Calculated properties

MgNi2O3 (Immm) by r2SCAN+U → volume 9.2 Å³ per atom
SrSnS3 (Pnma) by HSE06+D3 → volume 21.6 Å³ per atom
MgSn3Sb3As (Pm-3m) by r2SCAN → volume 27.0 Å³ per atom
TaVO5 (Cc) by r2SCAN+U → volume 11.2 Å³ per atom [experiment: TaVO5 (Pnma): volume 16.19 Å³/atom (diffraction)]
NdAsSe (Pnma) by r2SCAN+rVV10 → volume 24.1 Å³ per atom
zinc-blende GeSi by r2SCAN → volume 21.3 Å³ per atom
XeF2 (xenon difluoride) (I4/mmm) by r2SCAN+D4 → volume 21.0 Å³ per atom
LaNbO4 (lanthanum niobate) (C2/c) by r2SCAN → volume 13.9 Å³ per atom